Calculated properties

Within HSEsol, CsCdF3 (caesium cadmium fluoride) in Pm-3m is found to have a calculated band gap of 5.30 eV.

Within PBEsol, SmCd2Ga2 in Imma is found to have an energy to lift an f electron into the empty bands, in the Hubbard-I limit of 5.4 eV.

Within r²SCAN+U, Ca2FeZrO6 in P21/c is found to have a magnetic moment of 0.00 μB per atom.

Within r²SCAN+rVV10, RbPrSe2 in R-3m is found to have a volume of 32.7 Å³ per atom. As measured, it has a volume of 32.34 Å³/atom (153 K, diffraction).

Within PBE, HoWC2 in Pnma is found to have a formation energy of -0.31 eV per atom.

Within PBE, Mn3IrPd2 in P4/mmm is found to have a largest atomic moment of 3.73 μB, a magnetisation of 0.00 T, a size of the spin polarisation at Fermi level of 0.0 % and a lead of parallel spins over the best other order of -310 meV per magnetic atom.

MoOs5Si4 in P4/mmm was studied in r2SCAN, where its magnetic moment equals 0.00 μB per atom.

Ta3W4Al in I4/mmm was studied in PBE, where its magnetic moment equals 0.00 μB per atom.